First-principles data

crystal  space group  system  method  calculated smallest direct gap [eV]  experimental value
rutile zinc difluoride  P42/mnm  -  optB88-vdW  3.455  band gap 7.0 eV
rhombohedral LaAlO3  R-3c  at 3 GPa  HSE06@PBE  5.925  LaAlO3 (R-3c) at ambient pressure: band gap 5.6 eV (single crystal, optical measurement)
YAlN2  P3m1  (0001)-plane biaxial strain: -1%  PBEsol  2.587  -
cubic BAs  F-43m  +2.25% biaxial strain in the (001) plane  PBE  2.916  unstrained BAs (zinc blende, F-43m): smallest direct gap 4.12 eV (300 K, spectroscopic ellipsometry)